DFT results

Q: What does DFT-LDA give for hexagonal GaInSc2S6 (space group P-6m2)?
A: The atomic volume is 21 A^3/atom.

Q: What does DFT (PBE) give for cubic PbCsI3 (space group Pm-3m)?
A: The atomic volume is 52 A^3/atom.
When PbCsI3 (Pnma) is measured, the volume is 47.46 Å³/atom (295 K, diffraction).

Q: What does revPBE+D3(BJ) give for GaIn6As5Sb2 (space group R3m)?
A: The atomic volume is 29 A^3/atom.

Task: estimate the vdW-DF result for rutile TiO2 (space group P42/mnm).
Answer: atomic volume 11 A^3/atom
When it is measured, the volume is 10.39 Å³/atom (diffraction).

Q: What does optB88-vdW give for trigonal SnNbS4 (space group P-3m1)?
A: The atomic volume is 22 A^3/atom.

Task: estimate the DFT (PBEsol) result for orthorhombic CoFe2Mn (space group Cmmm) (biaxially strained by +4.5% in the (100) plane).
Answer: atomic volume 11 A^3/atom

Task: estimate the DFT (PBE) result for Mg2CuO3 (space group Immm) (-1.6% uniaxial strain along [010]).
Answer: atomic volume 10 A^3/atom

Q: What does DFT-LDA give for 1T-PtSe2 (space group P-3m1)?
A: The atomic volume is 20 A^3/atom.
Measurements on it find a volume of 20.18 Å³/atom (diffraction).

Q: What does r2SCAN meta-GGA give for hexagonal TiTa4N5 (space group P-6m2)?
A: The atomic volume is 11 A^3/atom.

Q: What does PET-OMat-S (machine-learned potential) give for rhombohedral Ge2SiN4 (space group R3m) (biaxially strained by -1.5% in the (0001) plane)?
A: The atomic volume is 9 A^3/atom.

Q: What does r2SCAN+rVV10 give for Hf2ZrSe6 (space group P-31m) (at 3 GPa)?
A: The atomic volume is 24 A^3/atom.

Q: What does DFT (PBEsol) give for Ti2TaAl3 (space group Pmmm) (+2% biaxial strain in the (100) plane)?
A: The atomic volume is 16 A^3/atom.

Q: What does rVV10 give for rhombohedral In2ZnP2Cl2 (space group R3m)?
A: The atomic volume is 26 A^3/atom.

Task: estimate the DFT-LDA result for monoclinic SnGe2O6 (space group C2) (biaxially strained by +2% in the (010) plane) (remark: doubtful: it relaxed to a cell whose proportions differ from the given one's by over 8%).
Answer: atomic volume 14 A^3/atom

Task: estimate the PET-OMat-S (machine-learned potential) result for PtCo2GaAl2 (space group Cmmm).
Answer: atomic volume 13 A^3/atom

Q: What does DFT-LDA give for monoclinic Nb2TaBaO6 (space group Cm)?
A: The atomic volume is 13 A^3/atom.